PBE0 gives MoSeTe (P6_3mc) a computed smallest direct gap of 2.284 eV.
DFT (PBEsol) predicts that the (100) surface of Ga3PAs2 (Imm2) (7.9 Å film) has a computed smallest direct gap of 1.181 eV.
rSCAN gives a two-dimensional crystal of Sn2Ge6S3Se5 (Pm) (layer count 1) a computed smallest direct gap of 1.361 eV.
HSE06@PBE predicts that the (11-20) face of gallium aluminum nitride GaAlN2 (P3m1) (film 7.9 angstroms in thickness) has a computed smallest direct gap of 3.287 eV.
DFT (PBE) predicts that the (110) face of magnesium silicide Mg2Si (Fm-3m) (film 4.5 angstroms in thickness) has a computed smallest direct gap of 0.556 eV. In the lab, bulk Mg2Si (Fm-3m) shows a smallest direct gap of 2.17 eV.
HSE06@PBE gives the magnesium zinc oxide MgZnO2 (R-3m) a computed smallest direct gap of 4.538 eV. Experiment gives MgZnO2 (alloy, P63mc) a band gap of 4.5 eV (film).
HSE06@PBE gives the (10-10) face of lutetium fluoride LuF3 (P-3m1) (film 6.7 angstroms in thickness) a computed smallest direct gap of 9.708 eV.
DFT (PBE) predicts that the SnGeO4(001) surface (P2_1/c) (film 5.0 angstroms in thickness) has a computed smallest direct gap of 0.992 eV.
DFT (PBE) gives a (110) thin film of aluminum arsenide AlAs (thickness of about 14 Å, with substitution of the outermost As by Sb) a computed smallest direct gap of 1.018 eV.
HSE06@PBE predicts that the (11-20) face of lithium yttrium sulfide LiYS2 (R-3m) (film 7.7 angstroms in thickness) has a computed smallest direct gap of 3.382 eV.
revPBE predicts that the wurtzite GaSb(10-10) surface (film 15.2 angstroms in thickness) has a computed smallest direct gap of 0.639 eV. In the lab, GaSb (P63mc) shows a band gap of 0.84 eV (nanostructure, monochromated valence EELS onset).
rev-vdW-DF2 gives a two-dimensional crystal of PdPtSe2S2 (P-1) (layer count 1) a computed smallest direct gap of 1.356 eV.
PBE+D3(BJ) gives a two-dimensional crystal of Hf3ZrSSe7 (Cm) (layer count 1) a computed smallest direct gap of 0.510 eV.
DFT (PBEsol) predicts that ilmenite-type MgSiO3 has a computed smallest direct gap of 6.530 eV. When MgSiO3 (enstatite, Pbca) is measured, the band gap is 8.8 eV (300 K, normal-incidence specular reflectance).
HSE06 hybrid DFT gives the (100) face of aluminum niobium oxide AlNbO4 (P2_1) (film 9.7 angstroms in thickness) a computed smallest direct gap of 4.009 eV.
LAK predicts that 3C-SiC (F-43m) has a computed smallest direct gap of 5.517 eV. Measurements on SiC (F-43m) find a smallest direct gap of 6.0 eV (3C, 298 K).